Calculated properties

formula; symmetry; case; theory; result; observed
Nb₂WBC; No. 63; -; r²SCAN; total magnetic moment per atom 0.00 μB per atom; -
Cs2PbHgF6; R-3; -; r2SCAN+rVV10; mean atomic volume 20.4 Å3/atom; -
HfNbN2; R-3m; -; r²SCAN; total magnetic moment per atom 0.00 μB per atom; -
CuFe2InSe4; I-42m; -; r²SCAN; total magnetic moment per atom 0.00 μB per atom; -
Mg5Ag8; I4/m; -; r²SCAN; mean atomic volume 18.0 Å3/atom; -
AlCmO₃; No. 167; compare: elements; GGA-PBE; bandgap (GGA-PBE) 2.86 eV; -
LuAl₃Se₆; No. 162; -; r2SCAN+rVV10; total magnetic moment per atom 0.00 μB per atom; -
CuNiGa₄S₈; No. 1; -; r²SCAN; total magnetic moment per atom 0.00 μB per atom; -
Li₂ScCu₂Al; No. 38; treated as non-magnetic; GGA-PBE; "theoretical density 3.64 g/cm^3; cohesive energy 3.20 eV atom⁻¹; Fermi-level density of states 0.46 per eV per atom"; -
ThCo₂Ge₂; No. 139; -; r²SCAN; "E_AFM − EFM at the same geometry 8.4 meV per magnetic atom; change in E_AFM − EFM per 1% volume expansion -0.44 meV per magnetic atom; relative volume excess of the ferromagnetic state over the antiparallel spin state -0.12 %; moment magnitude with parallel spin alignment relative to that with antiparallel alignment 1.06"; -
Zn₄MnN₄F; No. 82; -; r2SCAN+rVV10; enthalpy of formation -0.57 eV atom⁻¹; -
CsBi₂GaO₅; No. 12; -; r²SCAN; total magnetic moment per atom 0.00 μB per atom; -
Cu₃AlS₃; No. 148; -; HSE06; mean atomic volume 15.6 Å3/atom; -
SrIrIn₄; No. 51; -; r²SCAN; K0 66 GPa; -
Mn5FeP3; Ama2; no spin; GGA-PBE; "theoretical density 7.11 g/cm^3; cohesive energy 4.27 eV atom⁻¹; Fermi-level density of states 0.95 per eV per atom"; -
Co₁₀Ge₃O₁₆; No. 166; -; r²SCAN; mean atomic volume 10.1 Å3/atom; volume 10.18 Å³/atom (295 K, diffraction)